Simulation summary

When Sn0.25Ge0.75S (Pnma) is measured, the smallest direct gap is 1.43 eV (nanostructure, diffuse reflectance).
Q: What does rev-vdW-DF2 give for monoclinic ordered Sn0.25Ge0.75S [Pm, #6] (on the lattice of SnGe3Se4)?
A: The computed direct band gap is 1.308 eV.

Q: What does PBEsol give for LiCuO [Cmme]?
A: The unit-cell parameter a is 5.489 angstrom, the cell length b is 5.988 angstrom, the c lattice constant is 4.432 angstrom, the theoretical density is 3.944 g/cc, the average nearest-neighbor distance is 1.815 angstrom and the shortest distance between copper and a neighbouring atom is 1.817 angstrom.

Q: What does PBE give for tetragonal CdLi2SiSe4 [I-4, #82]?
A: The bulk modulus B_0 is 33 GPa.

Q: What does r2SCAN give for Zr2InC MAX phase [P63/mmc] (-3% uniaxial strain along [0001], other dimensions held)?
A: The computed VBM–CBM gap is 0.00 eV.

Measurements on unstrained V4SrCs2O12 (P4/mmm) find a volume of 18.41 Å³/atom (diffraction).
Task: estimate the r2SCAN result for tetragonal V4SrCs2O12 [P4/mmm, #123] (+1.5% uniaxial strain along [001]).
Answer: volume 18.8 A^3/atom

As measured, unstrained Ag2Se (P212121) has a volume of 19.86 Å³/atom (290 K, diffraction).
Q: What does PET-OMat-S (machine-learned potential) give for tetragonal Ag2Se (silver selenide) [I4/mmm, #139] (-0.5% biaxial strain in the (001) plane)?
A: The volume is 22.3 A^3/atom.

Q: What does PBE give for monoclinic SnGaIn10 [C2, #5] (+2.4% biaxial strain in the (001) plane) (remark: doubtful)?
A: The strain energy E_s is 1.596 meV per atom.

Task: estimate the LDA result for trigonal MoSnS2Se2 [P3m1, #156] (+0.8% biaxial strain in the (0001) plane).
Answer: density of states N(E) averaged over approximately E_F ± 0.2 eV 0.264 states/eV per atom, strain energy E_s 1.025 meV per atom and mean in-plane stress σ_∥ (positive = tensile) 1.220 GPa

Experimentally, CuInO2 (R-3m) has a highest zone-centre phonon of 678 cm⁻¹ (3-layer polytype, powder, Raman).
Task: estimate the PET-OMAD-S (machine-learned potential) result for delafossite copper indium oxide (remark: without LO-TO splitting).
Answer: ω_max(Γ) 651 1/cm

Task: estimate the WC result for cubic AlV3 [Pm-3n, #223].
Answer: volume 13.6 A^3/atom

Q: What does PBE give for orthorhombic Ni4Co2FeMn [Pmm2, #25] (-0.5% biaxial strain in the (010) plane)?
A: The unit-cell parameter a is 3.535 angstrom, the cell length b is 3.586 angstrom, the c lattice constant is 7.067 angstrom, the theoretical density is 8.590 g/cc, the average nearest-neighbor distance is 2.482 angstrom and the minimum distance from Fe to its nearest neighbors is 2.471 angstrom.

Task: estimate the PBEsol result for rhombohedral Co3PtSiS2 [R-3m, #166].
Answer: density of states N(E) averaged over approximately E_F ± 0.2 eV 0.806 states/eV per atom, spin polarization around the Fermi energy 1.02 % and largest local spin magnetic moment μ_spin 0.690 μ_B

Task: estimate the GFN1-xTB (tight binding) result for trigonal ordered Si0.5Ge0.25Sn0.25 [P3m1, #156] (+2.4% biaxial strain in the (10-10) plane, other dimensions held).
Answer: strain energy E_s 13.31 meV per atom and mean in-plane stress σ_∥ (positive = tensile) 3.293 GPa

Q: What does PBEsol give for fcc aluminum?
A: The density of states N(E) averaged over approximately E_F ± 0.2 eV is 0.391 states/eV per atom and the average band velocity magnitude at E_F is 14.98 10⁵ m/s.

Task: estimate the PBEsol result for cubic PtVSi [F-43m, #216] (on the lattice of TaPtSi).
Answer: density of states N(E) averaged over approximately E_F ± 0.2 eV 0.930 states/eV per atom, average band velocity magnitude at E_F 1.332 10⁵ m/s, spin polarization around the Fermi energy 99.74 % and largest local spin magnetic moment μ_spin 1.030 μ_B

Q: What does r2SCAN give for orthorhombic CsNO [Amm2, #38] (remark: without LO-TO splitting)?
A: The ω_max(Γ) is 1484 1/cm.

In the lab, MnPt (P4/mmm) shows an ordered moment of 4.3 μB (tetragonal, for Mn, 290 K).
Q: What does PBEsol give for L10 MnPt (remark: not the ground state)?
A: The c12 is 74.89 GPa, the c13 is 165.1 GPa, the c33 is 260.1 GPa, the c44 is 113.1 GPa, the largest local spin magnetic moment μ_spin is 3.725 μ_B and the ν_VRH is 0.309.

Task: estimate the PBE result for orthorhombic dinickel germanide (-0.75% biaxial strain in the (001) plane).
Answer: volume 11.9 A^3/atom

Task: estimate the PET-OMat-S (machine-learned potential) result for cubic Na3SbO4 (sodium orthoantimonate) [P-43n, #218] (+2% biaxial strain in the (111) plane, other dimensions held).
Answer: strain energy E_s 3.549 meV per atom and mean in-plane stress σ_∥ (positive = tensile) 1.704 GPa

Q: What does rev-vdW-DF2 give for monoclinic ordered MoSe1.75Te0.25 [Cm, #8]?
A: The volume is 21.1 A^3/atom.

Q: What does PBE give for cubic Ni2CoFe [F-43m, #216] (at 9 GPa)?
A: The volume is 10.7 A^3/atom.

Task: estimate the PBEsol result for trigonal RuSn2Ba3O9 [P-3m1, #164].
Answer: unit-cell parameter a 5.775 angstrom, c lattice constant 7.081 angstrom, theoretical density 7.262 g/cc and average nearest-neighbor distance 2.195 angstrom

Task: estimate the PBE result for cubic AlMn2Ta [Fm-3m, #225].
Answer: volume 13.5 A^3/atom

Q: What does PBE give for FeIr3 [Pm-3m] (remark: not the ground state)?
A: The volume is 14.0 A^3/atom.